Li7O2Cl3 (space group #139), at 6 GPa | DD-RSH-CAM | theoretical smallest direct gap 9.042 eV
Au3Cu2 (space group #71) | LDA (VWN) | density of states within about 0.2 eV of the Fermi level 0.277 states/eV per atom
Cu2HgTiSSe3 (space group Cm) | SevenNet-l3i5+D3(BJ) (machine-learned potential) | volume 22.3 Å³ per atom
AuAgIn3Sn (space group Pmm2) | r2SCAN (remark: doubtful) | energy of mixing from AuAgIn4 and AuAgSn4 in the P4/mmm structure -6.471 meV/atom
BeCd3Se2Te2 (space group #35) | PET-OMAD-S (machine-learned potential) | shear modulus (Hill average) 17.30 GPa | Young's modulus (Hill average) 46.47 GPa | Poisson's ratio (Hill average) 0.343 | longitudinal speed of sound in a polycrystal 3.570 km/s | transverse speed of sound in a polycrystal 1.745 km/s | elastic Debye temperature 192.8 K
Sc3InN4 (space group I4/mmm) | r2SCAN | lattice constant a 4.547 Å | lattice constant c 9.123 Å | density 5.382 g/cm³ | mean distance to the nearest neighbour 2.248 Å | shortest distance from N to its first shell of neighbours 2.203 Å | longest distance from N to its first shell of neighbours 2.358 Å
Sr2CaSnTeSe3 (space group Pm) | PBEsol | mean electron mass 0.39 electron masses
Pd3AgCu2 (space group #164), +1.2% shear strain between [11-20] and [0001] | vdW-DF-cx | density of states within about 0.2 eV of the Fermi level 0.473 states/eV per atom
IrNi2Ge4 (space group #166) | r2SCAN | density 9.418 g/cm³ | mean distance to the nearest neighbour 2.437 Å | lattice constant a 3.775 Å | lattice constant c 25.72 Å | mean distance from the Ir site to its 8 nearest neighbours 2.538 Å
15R-ZnS, +1.5% biaxial strain in the (0001) plane | PET-MAD-S 1.6 (machine-learned potential) | energy relative to the unstrained cell 4.198 meV/atom | mean in-plane stress, positive in tension 2.218 GPa
Al6AsP3Sb2 (space group #1) | r2SCAN | lowest optical phonon at the zone centre (negative if imaginary) 74.42 cm⁻¹
Hf2TiS6 (space group #164), -1% biaxial strain in the (0001) plane | rVV10 (remark: without LO-TO splitting) | top optical phonon 336 cm⁻¹
NiSnO3 (space group #148), -0.75% uniaxial strain along [11-20] | r2SCAN (remark: without LO-TO splitting) | top optical phonon 629 cm⁻¹
Ga3Al2P3Sb2 (space group #44) | MACE-MPA-0 (machine-learned potential) | energy of formation -0.34 eV per atom
V2AlC (space group #160) | LDA (remark: doubtful: it includes the strain energy of another functional's geometry) | energy of formation -0.58 eV per atom [experiment: V2AlC (P63/mmc): formation enthalpy -188 kJ/mol (give or take 0.037, at 298 K, from a reaction's equilibrium temperature)]
BaSrScSbO6 (space group #216) | LDA | transverse speed of sound in a polycrystal 4.104 km/s | elastic Debye temperature 575.1 K
Hf2ZrGa3Al6 (space group #69) | r2SCAN | lowest optical phonon at the zone centre (negative if imaginary) 70.16 cm⁻¹
Y2Ru2Zn (space group #71), +3.6% shear strain between [010] and [100] | PBEsol (remark: without LO-TO splitting) | top optical phonon 224 cm⁻¹
KRhSe2 (space group #166) | PBEsol | bulk modulus 58 GPa
Hf2Ti2CN3 (space group #99) | PET-OMat-S (machine-learned potential) (remark: without LO-TO splitting) | top optical phonon 666 cm⁻¹
NbNiCo4 (space group #216), on the lattice of NbRhCo4 | PET-OMat-S (machine-learned potential) | lowest optical phonon at the zone centre (negative if imaginary) 80.60 cm⁻¹
Ga5Al2As4Sb3 (space group R3m) | HSE06 | theoretical band gap 0.29 eV
Ca2MgS3 (space group #164) | r2SCAN | volume 21.2 Å³ per atom
Cu (space group Fm-3m), +2% uniaxial strain along [001] | r2SCAN | resistivity at 300 K 1.7 μΩ cm [experiment: unstrained Cu (fcc, Fm-3m): resistivity 1.69 μΩ cm (298 K)]